Simulation summary

With r2SCAN, we obtain for MnBe$_{2}$B$_{2}$ in Immm, no. 71 a magnetic moment of 0.00 μB/atom.

Calculations on NiAs-type CrSb in P6$_{3}$/mmc, no. 194 with r2SCANh yield a largest atomic moment of 3.44 μB, a magnetisation of 0.00 T and a lead of parallel spins over the best other order of -79 meV per magnetic atom. Experimentally, CrSb (P63/mmc) has an ordered moment of 2.8 μB (NiAs type, for Cr, neutron diffraction).

Calculations on LiMnTiCl$_{6}$ in P312, no. 149 with r2SCAN+U+rVV10 yield a largest atomic moment of 4.47 μB, a magnetisation of 0.00 T and a lead of parallel spins over the best other order of -0.7 meV per magnetic atom.

Calculations on nepheline (NaAlSiO$_{4}$) with r2SCAN yield a formation energy of -2.97 eV/atom. As measured, NaAlSiO4 (P63) has a formation enthalpy of -2105.4 kJ/mol, or -3.1174 eV/atom (nepheline, 298 K).

Calculations on UPS in I4/mmm, no. 139 with r2SCAN+rVV10 (remark: the magnetic order is undecided) yield a largest atomic moment of 2.18 μB, a magnetisation of 0.47 T, a size of the spin polarisation at Fermi level of 79 % and a lead of parallel spins over the best other order of 2 meV per magnetic atom. When UPS (P4/nmm) is measured, the saturation moment per atom is 0.3467 μB (5 K, spontaneous moment from easy-axis magnetisation). When UPS (ZrSiS type, P4/nmm) is measured, the ordered moment is 1.6 μB (for U).

Calculations on Sr$_{2}$Ni$_{2}$GeP in Pnma, no. 62 with r2SCAN+rVV10 yield a formation energy of -0.70 eV/atom.

Calculations on CsGaSe2 in I-4m2 with HSEsol yield a computed least direct gap of 2.10 eV and a density of 5.25 g/cm³.

With PBE, we obtain for Cu$_{2}$CrCl$_{5}$ in Cm, no. 8 a density of 3.40 g/cm³, an energy above competing phases of 42 meV/atom and a cohesive energy of 3.07 eV/atom.

With r2SCAN+rVV10, we obtain for Cu2MnTe2 in F-43m a magnetic moment of 0.00 μB/atom.

Calculations on LiCaAlF6 in P-31c with PBE yield a magnetic moment of 0.00 μB/atom.

With r2SCAN+rVV10, we obtain for RhSbSe$_{3}$ in Pnma, no. 62 a volume of 22.5 Å³/atom.

Calculations on CsAlGe3O8 in P-1, triclinic with r2SCAN+rVV10 yield a formation energy of -2.21 eV/atom.

Calculations on SrSO$_{4}$ in I4$_{1}$/a, no. 88 with r2SCAN yield a density of 3.98 g/cm³ and a cohesive energy of 5.07 eV/atom. When SrSO4 (Pnma) is measured, the density is 3.96 g/cm³ (288 to 298 K).

With PBE, we obtain for La$_{3}$V$_{2}$N$_{7}$ in I4/mmm, no. 139 a magnetic moment of 0.00 μB/atom.

With r2SCAN, we obtain for Mn$_{4}$WN$_{5}$ in P6$_{3}$/mmc, no. 194 a density of 8.24 g/cm³, a cohesive energy of 5.07 eV/atom and a states at Fermi level of 0.24 per eV per atom.

Calculations on Li2NiFe2O5 in Cmcm with r2SCAN+U yield a volume of 8.9 Å³/atom.

Calculations on Sr$_{2}$ZrReO$_{6}$ in C2/m, no. 12 with r2SCAN yield a volume of 13.3 Å³/atom.

With r2SCAN, we obtain for NaCoSnO$_{4}$ in P4$_{1}$22, no. 91 a density of 5.43 g/cm³, an energy above competing phases of 63 meV/atom and a cohesive energy of 4.57 eV/atom.

With PBEsol, we obtain for Zr$_{5}$Sb$_{4}$ in P6$_{3}$/mcm, no. 193 a volume of 21.5 Å³/atom.

With r2SCAN, we obtain for CrVO4-type FePO$_{4}$ a density of 3.86 g/cm³, an energy above competing phases of 12 meV/atom and a cohesive energy of 5.34 eV/atom. Measurements on it find a density of 3.84 g/cm³ (FePO4-II (high-pressure phase)).

With r2SCAN+rVV10, we obtain for Yb$_{4}$Bi$_{3}$ in I$\bar{4}$3d, no. 220 a volume of 29.9 Å³/atom.

With GW (G0W0 from r2SCAN), we obtain for RaZrS$_{3}$ in Pm$\bar{3}$m, no. 221 a computed band gap of 1.57 eV.

Calculations on Mn$_{5}$Se$_{6}$ in R$\bar{3}$m, no. 166 with r2SCAN yield a volume of 20.5 Å³/atom.

With PBE, we obtain for tetragonal Ruddlesden-Popper Sr$_{3}$Hf$_{2}$O$_{7}$ (no spin) a formation energy of -3.20 eV/atom.